Calculated properties

compound; symmetry; case; experimental value; functional; remark; result
cubic Ti3Sn; No. 221; under uniaxial strain of +1.5% in the [001] direction, other dimensions fixed; -; SevenNet-l3i5 (machine-learned potential); -; wavenumber of the lowest-lying optical phonon at the Brillouin zone centre (negative if imaginary) 90.23 1/cm
rhombohedral tetraaluminium tricarbide; No. 166; biaxially strained by +1.5% in the (0001) plane; -; WC; doubtful; electron effective mass m* 0.34 m0
Sn2GeSiO8; Cmm2; -; -; mBJ; -; electron effective mass m* 0.30 m0
hexagonal ordered Ru2Si0.5Ge0.5; No. 187; -; -; r2SCAN; doubtful: it includes the strain energy of another functional's geometry; enthalpy of formation -0.02 eV per atom
hexagonal GaI3O9; No. 173; biaxially strained by +2.4% in the (0001) plane; unstrained GaI3O9 (P63): volume 14.56 Å³/atom (290 K, diffraction); CHGNet 0.3.0 (machine-learned potential); -; mean atomic volume 15.4 Å³ per atom
rhombohedral In7Te10; No. 155; biaxially strained by -1.2% in the (11-20) plane; -; PBEsol; -; "strain energy per atom 1.270 meV/atom; avg. in-plane stress (+ = tension) -0.489 GPa"
hcp Ag; P63/mmc; -2.4% biaxial strain in the (0001) plane; -; PBE; -; wavenumber of the lowest-lying optical phonon at the Brillouin zone centre (negative if imaginary) 58.95 1/cm
trigonal Hf4ZrNbN6; No. 156; biaxially strained by -3% in the (0001) plane; -; PET-OMat-S (machine-learned potential); -; mean atomic volume 11.3 Å³ per atom
Mn2NiHgAl4; Pmmm; on the lattice of Mn2NiZnAl4; -; r2SCAN; -; magnetic moment 0.66 μB per atom
tetragonal ordered In0.75Ga0.25Sb0.5As0.5; No. 115; -; -; PBEsol; -; "G_Hill 22.69 GPa; E_Hill 59.16 GPa; single-crystal elastic constant C11 80.05 GPa; single-crystal elastic constant C12 31.24 GPa; single-crystal elastic constant C13 39.24 GPa; single-crystal elastic constant C33 72.83 GPa"
rhombohedral Mn3BiO8; No. 166; -; -; PBEsol; doubtful: the gap is so narrow that the bands may be crossed or inverted; calculated energy band gap 0.11 eV
orthorhombic zinc silicon diphosphide; No. 40; -; ZnSiP2 (I-42d): formation enthalpy -123.9 kJ/mol; PET-MAD-S 1.6 (machine-learned potential); -; enthalpy of formation -0.35 eV per atom